First-principles data

When OsNi2Si (Fm-3m) is calculated with PBEsol, the calculated band gap is 0.0 eV.
We ran r²SCAN on ZrMoN2 (P-3m1) (at 7.5 GPa) and found that its volume is 11 Å³ per atom.
When trigonal TaNbCN (P3m1) (-2.4% biaxial strain parallel to (0001)) is calculated with optB88-vdW, the density of states within about 0.2 eV of the Fermi level is 0.545 states/eV per atom.
When orthorhombic K2SnO3 (Pnma) (+4.5% equibiaxial strain in (100), other strain components zero) is calculated with MACE-MPA-0 (machine-learned potential), the energy relative to the unstrained cell is 19.44 meV/atom and the mean in-plane stress, positive in tension is 3.292 GPa.
We ran PBEsol on CuAu-ordered GaInSb2 and found that its volume is 31 Å³ per atom.
Experiment gives unstrained HfO2 (P21/c) a volume of 11.53 Å³/atom (diffraction). We ran PBE on HfO2 (Pca21) (-2% biaxial strain in the (001) plane) and found that its volume is 11 Å³ per atom.
When SnGe (P3m1) is calculated with GFN1-xTB (tight binding), the volume is 29 Å³ per atom.
When Heusler MnNi2Si is calculated with PBE, the density of states within about 0.2 eV of the Fermi level is 0.685 states/eV per atom, the mean Fermi velocity is 3.982 10⁵ m/s, the spin polarisation near the Fermi level is -29.25 % and the largest spin moment on one atom is 3.233 μB.
When hexagonal GdYN2 (P-6m2) (at a pressure of 10 GPa) is calculated with PBEsol, the change in volume is -6.326 %.
When Mg3Cu5O8 (Pm) is calculated with PBEsol, the density of states within about 0.4 eV of the Fermi level is 0.727 states/eV per atom, the spin polarisation near the Fermi level is -14.08 % and the largest spin moment on one atom is 0.385 μB.
We ran PBEsol on wurtzite BeO (P63mc) (-1.6% uniaxial strain along [0001]) and found that its energy relative to the unstrained cell is 2.607 meV/atom and its uniaxial stress, positive in tension is -7.215 GPa.
When monoclinic HfZrBr4Cl4 (P2) (+1.5% [100] uniaxial strain) is calculated with PBE+D3(BJ), the longest distance from Cl to its first shell of neighbours is 2.640 Å and the mean transverse strain is -0.360 %.
We ran PBEsol on tetragonal SrCd2Ag (P4/mmm) (remark: doubtful) and found that its density of states within about 0.2 eV of the Fermi level is 0.477 states/eV per atom.
We ran HSE06+D3(BJ) on a sheet of PbSnI6 and found that its ionization potential is 6.7 eV.
We ran PBEsol on tetragonal Fe6PdNi (P4/mmm) (-1.5% biaxial strain parallel to (001)) and found that its volume is 12 Å³ per atom.
When hexagonal MgBi (P-6m2) (+2% equibiaxial strain in (0001), other strain components zero) is calculated with PBEsol, the density of states within about 0.2 eV of the Fermi level is 0.538 states/eV per atom, the mean Fermi velocity is 9.742 10⁵ m/s, the energy relative to the unstrained cell is 5.692 meV/atom and the mean in-plane stress, positive in tension is 1.636 GPa.
We ran PBE+D3(BJ) on monoclinic WMoO4 (Cm) and found that its hole mass (harmonic mean over directions) is 0.475 m_e.
We ran PBE on matlockite-type BaFI (P4/nmm) (-2.25% [110] uniaxial strain) and found that its mean transverse strain is 2.544 %.
When tetragonal SrVSb2 (I4/mmm) is calculated with MACE-MPA-0 (machine-learned potential), the volume is 28 Å³ per atom.
When orthorhombic TaSbO5 (Cmcm) is calculated with PBE, the mean electron effective mass is 0.43 electron masses.
We ran LDA on rutile VO2 (-2% [001] uniaxial strain) (remark: doubtful) and found that its energy relative to the unstrained cell is 3.675 meV/atom and its uniaxial stress, positive in tension is -2.798 GPa.
When BaZrSi3O9 (P-6c2) (-3% biaxial strain in the (0001) plane) is calculated with HSE06, the calculated smallest direct gap is 6.716 eV.
When monoclinic Mg2GeSiO6 (Cc) is calculated with r²SCAN (remark: doubtful: it includes the strain energy of another functional's geometry), the formation energy is -2.7 eV per atom.
When corundum V2O3 (R-3c) (+3% [0001]/[1-100] shear strain) is calculated with PBEsol, the mean distance to the nearest neighbour is 1.939 Å, the shortest distance from O to its first shell of neighbours is 1.937 Å and the longest distance from O to its first shell of neighbours is 2.037 Å.